hexagonal Zn$_3$LaN$_3$ in P6$_3$/mmc, #194, neutral lanthanum vacancy, 42-atom supercell / DD-RSH-CAM / calculated max. energy gap near E$_F$: 1.416 eV / calculated HOMO-LUMO energy gap ΔE$_{HL}$: 0.000 eV / total magnetic moment per cell: 1 μB / highest spin magnetic moment among all atomic sites: 0.257 μB
monoclinic Ga$_4$CaO$_7$ in C2/c, #15, carbon substituting for gallium (site 2 of 2), site fraction 1/8 / r2SCAN / calculated max. energy gap near E$_F$: 2.018 eV / calculated HOMO-LUMO energy gap ΔE$_{HL}$: 0.707 eV
monoclinic VCu$_3$Ba$_2$S$_6$ in C2/c, #15, phosphorus substituting for sulfur (4-fold site), site fraction 1/12 / mTASK / calculated max. energy gap near E$_F$: 0.822 eV / calculated HOMO-LUMO energy gap ΔE$_{HL}$: 0.000 eV
tetragonal Zn$_2$CdMgTe$_4$ in I$\bar{4}$, #82, neutral cadmium-on-zinc antisite (site 1 of 2), 40-atom supercell / GW (G0W0 from r2SCAN) / calculated max. energy gap near E$_F$: 2.476 eV / calculated HOMO-LUMO energy gap ΔE$_{HL}$: 2.476 eV
monoclinic ZnC$_4$H$_2$O$_4$ in C2/c, #15 / HISS / calculated max. energy gap near E$_F$: 5.755 eV / calculated HOMO-LUMO energy gap ΔE$_{HL}$: 5.755 eV
monoclinic Ga$_2$In$_2$PAs$_3$ in Pm, #6 / B1WC / calculated max. energy gap near E$_F$: 0.847 eV / calculated HOMO-LUMO energy gap ΔE$_{HL}$: 0.847 eV
3C-silicon carbide in F$\bar{4}$3m, #216, sulfur substituting for carbon, site fraction 1/27 / HSE06 / calculated max. energy gap near E$_F$: 2.015 eV / calculated HOMO-LUMO energy gap ΔE$_{HL}$: 0.212 eV [observed: undoped SiC (β (cubic, diamond-type), F-43m): band gap = 2.2 eV]
monoclinic O$_2$I in P2$_1$/c, #14, neutral iodine vacancy (4-fold site), 24-atom supercell / HSE06+D3(BJ) (remark: doubtful) / calculated max. energy gap near E$_F$: 1.778 eV
Li2MnTeO6 in R3 / HISS / calculated max. energy gap near E$_F$: 3.592 eV / calculated HOMO-LUMO energy gap ΔE$_{HL}$: 3.592 eV / highest spin magnetic moment among all atomic sites: 2.785 μB
cubic AlCoBe$_4$ in F$\bar{4}$3m, #216 / HSE06 / calculated max. energy gap near E$_F$: 0.651 eV / calculated HOMO-LUMO energy gap ΔE$_{HL}$: 0.651 eV
orthorhombic Al$_5$GaSb$_6$ in Pmm2, #25 / HLE16 / calculated max. energy gap near E$_F$: 1.098 eV / calculated HOMO-LUMO energy gap ΔE$_{HL}$: 1.098 eV
ScInAl2N4 in Pmm2, Cd substituting for Al (site 1 of 2), 1 in 8 / PBEsol+U / calculated max. energy gap near E$_F$: 0.963 eV / calculated HOMO-LUMO energy gap ΔE$_{HL}$: 0.000 eV
In2Al5P3Sb4 in R3m, S substituting for P (next to 1 Al and 3 In), 11.1% S / HSE06 / calculated max. energy gap near E$_F$: 0.211 eV / calculated HOMO-LUMO energy gap ΔE$_{HL}$: 0.000 eV
chalcopyrite MgSiP2 in I-42d, Hf substituting for Mg, 1 in 10 / HSE06 / calculated max. energy gap near E$_F$: 1.452 eV / calculated HOMO-LUMO energy gap ΔE$_{HL}$: 0.134 eV / total magnetic moment per cell: 1.999 μB / highest spin magnetic moment among all atomic sites: 0.806 μB [observed: undoped MgSiP2 (chalcopyrite, I-42d): band gap = 2.34 eV (UV-vis-NIR transmittance)]
monoclinic monocalcium aluminate (CaAl$_2$O$_4$) in P2$_1$/m, #11 / HSE06 / calculated max. energy gap near E$_F$: 6.889 eV / calculated HOMO-LUMO energy gap ΔE$_{HL}$: 6.889 eV
Li2PbGeCl6 in R3 / DD-r2SCANH / calculated max. energy gap near E$_F$: 6.116 eV / calculated HOMO-LUMO energy gap ΔE$_{HL}$: 6.116 eV
tetragonal Al$_3$NP$_2$ in P$\bar{4}$m2, #115 / B3LYP / calculated max. energy gap near E$_F$: 1.738 eV / calculated HOMO-LUMO energy gap ΔE$_{HL}$: 1.738 eV
monoclinic P$_2$WO$_8$ in C2/m, #12, arsenic substituting for phosphorus (site 1 of 2), with 12.5% arsenic / rVV10 / calculated max. energy gap near E$_F$: 2.087 eV / calculated HOMO-LUMO energy gap ΔE$_{HL}$: 2.087 eV
rhombohedral InNa$_3$Cl$_6$ in R3, #146, mercury substituting for sodium (site 3 of 3), site fraction 1/9 / N12 (remark: doubtful: the moment doesn't fit the electron count, so bands are partly filled on this k-mesh) / calculated max. energy gap near E$_F$: 2.317 eV / calculated HOMO-LUMO energy gap ΔE$_{HL}$: 0.000 eV
orthorhombic calcium selenate (CaSeO$_4$) in Cmce, #64, fluorine substituting for oxygen (site 1 of 3), site fraction 1/16 / r2SCAN+rVV10 / calculated max. energy gap near E$_F$: 3.018 eV / calculated HOMO-LUMO energy gap ΔE$_{HL}$: 1.141 eV
monoclinic ZrY$_2$O$_5$ in C2/c, #15, nitrogen substituting for oxygen (site 3 of 3), site fraction 1/20 / HSE06 / calculated max. energy gap near E$_F$: 2.747 eV / calculated HOMO-LUMO energy gap ΔE$_{HL}$: 2.747 eV / total magnetic moment per cell: 1 μB / highest spin magnetic moment among all atomic sites: 0.742 μB
Rb2KAg3Sb2 in R-3m, Sr substituting for K, 1 in 4 / N12 / calculated max. energy gap near E$_F$: 0.800 eV / calculated HOMO-LUMO energy gap ΔE$_{HL}$: 0.000 eV
CsLiI2 in P4/nmm / DSH / calculated max. energy gap near E$_F$: 5.973 eV / calculated HOMO-LUMO energy gap ΔE$_{HL}$: 5.973 eV
β-calcium tetraborate / r2SCAN+D3(BJ) / calculated max. energy gap near E$_F$: 7.065 eV / calculated HOMO-LUMO energy gap ΔE$_{HL}$: 7.065 eV